SevenNet-0 (machine-learned potential) gives LaSc5Al2O12 in Cm (remark: without LO-TO splitting) an ω_max(Γ) of 751 1/cm.
PBE+D3(BJ) gives triclinic Ge3S4Se2 in P-1 a computed band gap of 0.23 eV.
GGA-PBEsol gives orthorhombic AsB3Sb2 in Imm2 (biaxially strained by +1.5% in the (001) plane) a directional harmonic mean hole mass ⟨1/m_h*⟩⁻¹ of 0.218 m_e, an energy difference ΔE with respect to the unstrained lattice of 5.275 meV atom⁻¹ and an average in-plane stress (tensile positive) of 3.388 GPa.
MACE-MPA-0 (machine-learned potential) gives orthorhombic CdPb3S6Sn2 in Cmmm (biaxially strained by +0.75% in the (100) plane) an energy difference ΔE with respect to the unstrained lattice of 1.029 meV atom⁻¹ and an average in-plane stress (tensile positive) of 0.837 GPa.
HSE predicts that trigonal MgS3TeZn3 in P3m1 ([11-20] axis strained uniaxially by -1.5%) has a computed band gap of 1.25 eV.
HSE gives rhombohedral GaO3Sc in R32 a computed band gap of 5.69 eV.
PBE+D3(BJ) predicts that InS in R3m has a computed band gap of 0.72 eV. In the lab, InS (Pnnm) shows a band gap of 1.9 eV (single crystal, 300 K, optical measurements).
r²SCAN gives a nanosheet of Br4FeMn a vacuum work function of 5.16 eV.
SCAN gives rhombohedral Al4C3 (remark: doubtful: it includes the strain energy of another functional's geometry) a heat of formation of -0.27 eV per atom. When Al4C3 (R-3m) is measured, the formation enthalpy is -208.8 kJ/mol (298.15 K).
GGA-PBEsol predicts that orthorhombic AuPdSn8 in C222 (biaxially strained by -0.8% in the (010) plane) has an atomic volume of 23.9 Å3/atom.
PET-MAD-S 1.6 (machine-learned potential) predicts that cubic AgAu2In in F-43m has a lowest zone-centre optic mode frequency (negative when imaginary) of 77.57 1/cm.
r2SCAN+D3(BJ) predicts that rhombohedral Ga2Se2Te in R3m has an electronic DOS in a window of about ±0.2 eV centered on the Fermi energy of 0.260 states/eV per atom.
DFT-LDA predicts that tetragonal BiS4SbSn in I-4m2 has an atomic volume of 24.5 Å3/atom.
BLYP predicts that rhombohedral Co3Ge4Ni in R3 (biaxially strained by +1.6% in the (0001) plane) has an energy difference ΔE with respect to the unstrained lattice of 3.133 meV atom⁻¹ and an average in-plane stress (tensile positive) of 2.190 GPa.
GGA-PBEsol predicts that orthorhombic AsGaIn2N2 in Imm2 has an atomic volume of 17.3 Å3/atom.
GGA-PBE gives a nanosheet of C (+1% in-plane uniaxial strain perpendicular to the shortest lattice vector) a lowest zone-centre optic mode frequency (negative when imaginary) of 870.9 1/cm.
GGA-PBE predicts that CdCo2O3 in C2/m has a shortest Cd–neighbor distance in the first coordination shell of 2.364 angstrom and a longest Cd–neighbour distance in the first coordination sphere of 2.385 angstrom.
GGA-PBEsol predicts that trigonal Al4SSeTe2 in P3m1 has a computed minimum direct band gap of 1.104 eV.
r²SCAN gives a nanosheet of Bi2SeTe2 (remark: doubtful) an electron affinity (EA) of 4.79 eV.
GGA-PBEsol predicts that rhombohedral Mn3O4Zn in R-3m has a heat of formation of -1.24 eV per atom.
r²SCAN predicts that Al7P4As3 in R3m (R3m order with 14% unlike pairs) (remark: doubtful: it includes the strain energy of another functional's geometry) has an energy measured from that of the R3m ordering with an unlike-pair fraction of 43% of 0.003 meV atom⁻¹.
PET-OMAD-S (machine-learned potential) predicts that TaNbP2 in Pmm2 (Pmm2 order with 25% unlike pairs) has a heat of formation of -1.07 eV per atom.
PW91 predicts that orthorhombic Ag6SnZn in Pmm2 has an electronic DOS in a window of about ±0.2 eV centered on the Fermi energy of 0.335 states/eV per atom.
optB88-vdW gives rhombohedral CoRu in R-3m (remark: not the ground state) an atomic volume of 12.4 Å3/atom.
GGA-PBE predicts that monoclinic C3HfTi2 in C2/m has a heat of formation of -0.87 eV per atom.
GGA-PBE gives a nanosheet of CuInTe2 an E_vac − E_VBM of 4.69 eV.
HSE06@PBE predicts that orthorhombic PbSe in Cmcm has a computed minimum direct band gap of 1.147 eV. Measurements on PbSe (rocksalt, Fm-3m) find a smallest direct gap of 0.29 eV (300 K).
PET-OMat-S (machine-learned potential) predicts that tetragonal Al3CuNiRu in P4mm has a lowest zone-centre optic mode frequency (negative when imaginary) of 118.8 1/cm.
GGA-PBEsol predicts that rhombohedral CHgK4S in R3m has an a-axis lattice constant of 5.373 angstrom, a cell length c of 25.05 angstrom, a ρ_calc of 3.190 g/cm³, a nearest-neighbor distance averaged over all atoms of 2.693 angstrom, a shortest Hg–neighbor distance in the first coordination shell of 1.995 angstrom and a longest Hg–neighbour distance in the first coordination sphere of 1.995 angstrom.
AM05+U predicts that orthorhombic Al2MnTe4 in Fmm2 has a net spin moment of 0.00 Bohr magnetons per atom.
r²SCAN predicts that monoclinic C2N4NbTa5 in Cm ([001] axis strained uniaxially by -1.5%) has an a-axis lattice constant of 10.49 angstrom, a unit cell dimension b of 5.860 angstrom, a cell length c of 5.169 angstrom, a ρ_calc of 12.88 g/cm³, a nearest-neighbor distance averaged over all atoms of 2.086 angstrom and a shortest Ta–neighbor distance in the first coordination shell of 2.044 angstrom.
PBE+D3(BJ) predicts that hexagonal MoS2Se2V in P-6m2 (biaxially strained by +2.4% in the (0001) plane) has an electronic DOS in a window of about ±0.2 eV centered on the Fermi energy of 0.197 states/eV per atom, an electron spin polarization in an energy window around E_F of -27.25 %, a largest single-site spin moment (m_max) of 0.877 μ_B, an energy difference ΔE with respect to the unstrained lattice of 13.61 meV atom⁻¹ and an average in-plane stress (tensile positive) of 4.952 GPa.